PET-OMAD-S (machine-learned potential) run on ordered Sc0.8Al0.2N [No. 71] finished: volume per atom = 10.6 Å3/atom
Stillinger-Weber (force field) run on wurtzite CdS [No. 186], at 6 GPa finished: volume per atom = 22.8 Å3/atom [lab value: CdS (P63mc) at ambient pressure: volume 25.12 Å³/atom (diffraction)]
PET-MAD-S 1.6 (machine-learned potential) run on 8H-SiC [P63mc], at 6 GPa finished: volume per atom = 10.1 Å3/atom [lab value: SiC (8-layer polytype, P63mc) at ambient pressure: volume 10.34 Å³/atom (diffraction)]
SevenNet-0 (machine-learned potential) run on Bi1 Cs1 Li2 [No. 59] finished: volume per atom = 33.5 Å3/atom
r2SCAN+SOC run on Ge1 Rh1 Si2 Sr1 [No. 107] finished: volume per atom = 18.7 Å3/atom
PBEsol run on Hg1 Ta3 [No. 223] finished: volume per atom = 17.9 Å3/atom
PBEsol run on Ag1 Au5 [No. 187] finished: volume per atom = 16.9 Å3/atom
PBEsol run on C1 Hf1 S1 Ta1 [No. 187] finished: volume per atom = 13.8 Å3/atom
PBEsol run on ordered InAs0.8Sb0.2 [No. 160], at 0.5 GPa finished: volume per atom = 29.2 Å3/atom
AM05 run on B2 Ba1 Bi2 O7 [No. 155] finished: volume per atom = 14.5 Å3/atom
PBEsol run on In4 N2 P1 Sb1 [No. 156] finished: volume per atom = 21.7 Å3/atom
r2SCAN run on Nb1 Ti1 Zn2 [No. 123], -1% uniaxial strain along [100] finished: volume per atom = 15.4 Å3/atom
MS0 run on Al1 F5 Li2 [No. 123] finished: volume per atom = 12.1 Å3/atom
SevenNet-0 (machine-learned potential) run on F6 K1 Li1 Pt1 [No. 149] finished: volume per atom = 16.0 Å3/atom
rev-vdW-DF2 run on Ge1 Sb2 Te4 [No. 160], +1% biaxial strain in the (0001) plane finished: volume per atom = 32.1 Å3/atom
MS0 run on epsilon-Au3In finished: volume per atom = 17.7 Å3/atom [lab value: volume 17.98 Å³/atom (diffraction)]